C10H6O6 (space group C2/c) was studied in r2SCAN+D4, where its V/N equals 9.8 Å³/atom. Measurements on C10H6O6 (C2/c) find a volume of 10.47 Å³/atom (296 K, diffraction).

monoclinic PdCo2Fe2Ni2 (space group #6) (ordered, space group Pm, 46% unlike pairs) was studied in DFT-PBEsol, where its V/N equals 11.4 Å³/atom.